Simulation summary

## monoclinic PtHf4S10 in C2/m
rVV10 results
volume: 22.1 Å³/atom

## tetragonal BiSnAg in I4mm
PET-OMAD-S (machine-learned potential) results
volume: 24.2 Å³/atom

## Ti3B4 in Immm
r2SCAN meta-GGA results
volume: 9.7 Å³/atom

## monoclinic CuSc5Se5S3 in Cm
PET-MAD-S 1.6 (machine-learned potential) results
volume: 23.0 Å³/atom

## trigonal Ga2Zn2YSr in P-3m1
r2SCAN meta-GGA results
volume: 22.3 Å³/atom

## triclinic SnGe2SiTe2S6 in P1
r2SCAN meta-GGA results
volume: 28.2 Å³/atom

## MgGa2Se4 in P-42m
SevenNet-0 (machine-learned potential) results
volume: 26.3 Å³/atom

## cubic AuRh3Mn4Sb4 in P-43m
LAK results
volume: 20.7 Å³/atom

## cubic CuNb3 in Pm-3n
rVV10 results
volume: 17.1 Å³/atom

## Ti2SnS2SeTe3 in P1
r²SCAN+D3(BJ) results
volume: 25.8 Å³/atom

## trigonal Ga2Cu6Cd3Mg in P3m1
SevenNet-l3i5 (machine-learned potential) results
volume: 15.2 Å³/atom

## monoclinic HgMg2Se3 in Cc
MACE-MPA-0 (machine-learned potential) results
volume: 28.4 Å³/atom

## Ba2NiB2O6 in C2/m
r2SCAN meta-GGA results
volume: 12.3 Å³/atom

## LiAlS2 in I-42d
AM05 results
volume: 19.9 Å³/atom

## monoclinic Au2KCs3P2 in Pm
HSE06 hybrid DFT results
volume: 34.2 Å³/atom

## orthorhombic Au3Yb in Pmmn
r2SCAN meta-GGA results
volume: 19.0 Å³/atom
experiment: volume = 18.70 Å³/atom (diffraction)